Simulation summary

EAM (force field) run on TiPtAl2 [Fm-3m], at 4.5 GPa finished: volume = 16 Å^3/atom
MACE-MPA-0 (machine-learned potential) run on InScO3 [C2/m] finished: volume = 13 Å^3/atom
PBEsol run on GaAlO3 [P21], +1.5% axial strain in the [100] direction finished: volume = 14 Å^3/atom
r²SCAN run on WZ InP finished: volume = 26 Å^3/atom [expt.: InP (F-43m): volume = 25.41 Å³/atom (diffraction)]